DFT results

Nb5Se4 (I4/m, no. 87)
functional: r²SCAN
single-crystal elastic constant C33: 204.6 GPa
single-crystal elastic constant C44: 74.18 GPa
Poisson's ratio (Voigt–Reuss–Hill average): 0.303
aggregate compressional wave velocity VP: 5.053 km s⁻¹
polycrystalline transverse sound velocity: 2.685 km s⁻¹
elastic-constant Debye temperature TD: 335.0 K
experimental value: Debye temperature 298 K (polycrystal, calorimetric, low-temperature heat capacity)

GaAl3P3Bi (R3m)
functional: HSE06
calculated density: 4.097 g/cm3
average nearest-neighbour interatomic distance: 2.436 Å
lattice parameter a: 8.041 Å
unit-cell edge length c: 9.827 Å
mean distance d_avg of the 4 nearest atoms from the Bi site: 2.613 Å